First-principles data

crystal  space group  system  functional  remark  result  expt.
kusachiite (Bi2CuO4)  -  -  r²SCAN+U  -  largest local moment 0.65 μ_B; Js 0.00 T; energy by which FM order is favored over the best competing order -7 meV per magnetic atom  ordered moment 0.93 μB (for Cu, 1.5 K, neutron powder diffraction)
SbTe2  P2_1/m  -  r²SCAN+D4  -  average surface energy γ_avg of the Wulff particle 0.21 J/m2; Wulff area ratio A_{hkl}/A_total for the dominant form 33 %; flatness of the equilibrium crystal shape 1.57; elongation of the equilibrium morphology 1.13; sphericity (Wulff construction) 0.88; formation energy E_f of 5 nm NPs 0.011 eV atom⁻¹  -
CaY6Te8  Fm-3m  -  r²SCAN+rVV10  -  formation energy -1.66 eV atom⁻¹  -
AuSb  Pmma  -  r²SCAN+rVV10  with spin-orbit coupling  energy relative to competing phases 103 meV atom⁻¹  -
CaCu2Si2  I4/mmm  -  r²SCAN+rVV10  -  magnetic moment 0.00 Bohr magnetons per atom  -
Ti6C5  C2/m  -  LDA  -  ρ_calc 4.95 g/cm³; energy relative to competing phases -21 meV atom⁻¹; electronic DOS g(EF) 0.28 per eV per atom  -
K4MgCl6  R-3c  -  HSE06  -  computed electronic band gap 6.49 eV  -
Zr3GeO8  I-42m  -  r²SCAN+rVV10  -  A({001})/A_total from the Wulff construction 10.1 %  -
CaMgO2  Pmmn  -  HSE06  -  computed electronic band gap 5.95 eV  -
Ca5V3O12  Pnma  -  r²SCAN  -  mean atomic volume 14.0 Å³ per atom  -
CuBe  Pm-3m  -  r²SCAN  -  ρ_calc 6.31 g/cm³; energy relative to competing phases -2 meV atom⁻¹; E_coh 3.96 eV atom⁻¹; electronic DOS g(EF) 0.23 per eV per atom  -
Fe7Ge3  R-3m  -  PBEsol  -  magnetic moment 0.00 Bohr magnetons per atom  -
inverse perovskite La3InN  -  -  r²SCAN  -  shear modulus μ 45 GPa; tensile modulus 112 GPa  -
MgGeAs2  I-42d  (110) surface  RPBE  on (110), C next to Mg, H to As  dissociative adsorption barrier of gas-phase CH4 (RPBE) 1.944 eV; transition-state energy ETS for dissociative adsorption of CH4 with the RPBE functional 1.94 eV; final-state energy EFS for CH4 dissociation (adjacent fragments, RPBE) 1.37 eV  -
ScZr3N4  Pm-3m  interstitial S  r²SCAN  with one N atom pushed out of its site, with the framework broken  binding energy Eb of one inserted S atom -5.14 eV  -
Co10GeB3  Fm-3m  dilute Pd solute  r²SCAN  -  E_sol(Pd) 0.14 eV; enthalpy of solution of Pd at saturation 0.82 eV; relaxation volume of the Pd solute 4.8 Å3  -
Zr4MnCu  I422  (310)-oriented surface  r²SCAN  -  surface formation energy 1.68 J/m2  -
Pd2PtBi  Pmma  -  r²SCAN+rVV10  -  bulk modulus B 159 GPa  -
Sc3AsTe2  C2/m  (131)-oriented surface  r²SCAN+rVV10  -  surface formation energy 0.66 J/m2  -
MnCoAl5  P4/mmm  -  r²SCAN  -  lowest antisite pair formation energy 0.77 eV  -
Cs3BAs2  C2/c  -  HSE06  -  computed electronic band gap 2.19 eV  Cs3BAs2 (monoclinic): band gap 1.8 eV (single crystal)
Mg32Nb15VO72  P3  -  HSE06  -  computed energy gap including spin-orbit interaction 4.26 eV  -
Na6GaAs3  P2_1/c  -  r²SCAN+rVV10  -  formation energy -0.53 eV atom⁻¹  -
MgV2O6  C2/m  Ti on V's site  the study of a defect (r²SCAN, against HSE06's band edges)  -  defect formation energy at mid-gap under the most favorable growth conditions 1.97 eV; defect formation energy E_f (most stable site, EF at mid-gap, growth conditions favoring the defect) 1.97 eV  -